First-principles data

## orthorhombic PtGe2 (Pnnm)
LDA results
volume: 17 Å³/atom
measured: volume = 17.39 Å³/atom (diffraction)